DFT results

Crystal	Space group	Method	Mean atomic volume [Å3/atom]	experiment
Ba₂CuO₃	Immm	DFT-PBEsol	16.8	-
triclinic FeVO4	P-1	DFT-HSE06	13.0	volume 12.85 Å³/atom (diffraction)
Ni₄MnCl₁₀	C2/m	r2SCAN+U	21.8	-
Cs5Fe2O6	C2/m	r2SCAN+rVV10	23.6	-
vacancy-ordered double perovskite cesium hexachloromolybdate(IV)	-	DFT-PBE	33.0	volume 29.58 Å³/atom (293 K, diffraction)
CsVF₄	Pmmn	r2SCAN+U	16.5	-
GdPtAl	Pnma	DFT-r2SCAN	20.0	-
YScPdCu	P4/nmm	DFT-r2SCAN	19.3	-
RaMnO(BO₃)	Pnma	r2SCAN+U+rVV10	13.1	-
Fe₂NiIr	P4/mmm	DFT-r2SCAN	12.6	-
SrPt₃	Pm3̄m	DFT-r2SCAN	18.3	-
YMoSbO₆	P2₁	DFT-PBE	17.6	-